DFT results

Calculations on Ba5In4Te4S7 (Imm2) with vdW-DF-cx yield a formation energy per atom of -1.36 eV atom⁻¹. Calculations on CdGe2Na2Se6 (Cc, No. 9) with PBE yield a formation energy per atom of -0.61 eV atom⁻¹. Calculations on gahnite (Al2O4Zn) with BEEF-vdW yield a formation energy per atom of -2.63 eV atom⁻¹. In experiments on Al2O4Zn (Fd-3m), the formation enthalpy is -493.6 kcal/mol (gahnite, 298 K). With PBE+D3, we obtain for tetragonal OSn a formation energy per atom of -1.32 eV atom⁻¹. Measurements on OSn (P4/nmm) find a formation enthalpy of -285.8 kJ/mol (298 K). With MS2, we obtain for O5PRbTi (Pna21, No. 33) a formation energy per atom of -2.71 eV atom⁻¹. With PET-OMATPES (a learned potential that was trained on r2SCAN), at its own relaxed structure and not DFT's, we obtain for FLi (Fm-3m, No. 225) a formation energy per atom of -3.22 eV atom⁻¹. In experiments on it, the formation enthalpy is -616 kJ/mol (298.15 K). Calculations on cubic Laves phase Co2Ta with r2SCAN+D4 yield a formation energy per atom of -0.10 eV atom⁻¹. With revPBE+D3, we obtain for AuHf (P4/nmm, No. 129) a formation energy per atom of -0.55 eV atom⁻¹. Calculations on LBO (B3LiO5) with revPBE (remark: it relaxed far from the starting structure) yield a formation energy per atom of -2.30 eV atom⁻¹. When B3LiO5 (Pna21) is measured, the formation enthalpy is -1113.7 kcal/mol for Li2B6O10, or -2.683 eV/atom (polycrystal, 298 K, solution calorimetry). With RPBE, we obtain for wulfenite (MoO4Pb) a formation energy per atom of -1.74 eV atom⁻¹. In experiments on it, the formation enthalpy is -1051.9 kJ/mol (wulfenite, 298.15 K). With r2SCANh, we obtain for Cl7Nb3Se5 (P21/m, No. 11) a formation energy per atom of -1.23 eV atom⁻¹. With BLYP, we obtain for Mn2Nb Laves phase a formation energy per atom of -0.12 eV atom⁻¹. Experimentally, it has a formation enthalpy of -45.04 kJ/mol (C14 Laves, MgZn2-type, 298 K, drop isoperibolic calorimetry in Ni bath). With RPBE, we obtain for Ir2S3 (Pbcn, No. 60) a formation energy per atom of -0.26 eV atom⁻¹. As measured, Ir2S3 (Pbcn) has a formation enthalpy of -234 kJ/mol, or -0.485 eV/atom. With r2SCAN, we obtain for GdSi (Pnma, No. 62) a formation energy per atom of -0.84 eV atom⁻¹. With BLYP, we obtain for Al2NiY (Cmcm, No. 63) a formation energy per atom of -0.70 eV atom⁻¹. With PBE0, we obtain for BNi2 (I4/mcm, No. 140) a formation energy per atom of -0.20 eV atom⁻¹. Experiment gives it a formation enthalpy of -63.8 kJ/mol (tetragonal, 298 K). Calculations on EuWO4 (I41/a) with r2SCAN+rVV10 yield a formation energy per atom of -2.90 eV atom⁻¹. Calculations on TaCl4 (C2/m) with PBE yield a formation energy per atom of -1.35 eV atom⁻¹. In the lab, it shows a formation enthalpy of -705 kJ/mol, or -1.461 eV/atom (monoclinic, 298 K). Calculations on KBaB5O9 (P21/c) with LDA yield a formation energy per atom of -2.86 eV atom⁻¹. Calculations on Ba3MgTa2O9 (P-3m1) with r2SCAN0 yield a formation energy per atom of -3.34 eV atom⁻¹. Calculations on α-Co2Si with r2SCAN0 yield a formation energy per atom of -0.19 eV atom⁻¹. Experiment gives it a formation enthalpy of -115 kJ/mol, or -0.399 eV/atom (298 K). With vdW-DF-cx, we obtain for cubic perovskite Cl3MnTl a formation energy per atom of -1.18 eV atom⁻¹. Calculations on BaSrTi2O6 (Fm-3m) with HSE06 yield a formation energy per atom of -3.24 eV atom⁻¹. With r2SCAN+D3, we obtain for chalcopyrite CdGeP2 (I-42d) a formation energy per atom of -0.16 eV atom⁻¹. Experimentally, CdGeP2 (I-42d) has a formation enthalpy of -97.2 kJ/mol. With HSE06, we obtain for KH3Se2O6 (Pbcn) a formation energy per atom of -1.05 eV atom⁻¹. Experimentally, KH3Se2O6 (Pbcn) has a formation enthalpy of -1329.1 kJ/mol (polycrystal, 298.15 K, solution calorimetry). With LAK, we obtain for C15 HfZn2 (Fd-3m, No. 227) a formation energy per atom of -0.28 eV atom⁻¹. Calculations on Be3Mn4O12SSi3 (P-43n, No. 218) with MS2 yield a formation energy per atom of -2.37 eV atom⁻¹. With vdW-DF3-opt2, we obtain for monoclinic CrS a formation energy per atom of -0.57 eV atom⁻¹. Measurements on it find a formation enthalpy of -155.65 kJ/mol (monoclinic, 298 K). Calculations on K3NaSe8Sn3 (P4/nbm, No. 125) with B3LYP yield a formation energy per atom of -0.89 eV atom⁻¹. Calculations on Na2O13Ti6 (C2/m, No. 12) with r2SCAN+D4 yield a formation energy per atom of -3.20 eV atom⁻¹. In experiments on it, the formation enthalpy is -6320 kJ/mol (powder, 298.15 K, hydrofluoric acid solution calorimetry). With LDA, we obtain for 2-MnP4 (P-1) a formation energy per atom of -0.49 eV atom⁻¹. With LAK, we obtain for NaYbS2 (R-3m) a formation energy per atom of -1.93 eV atom⁻¹.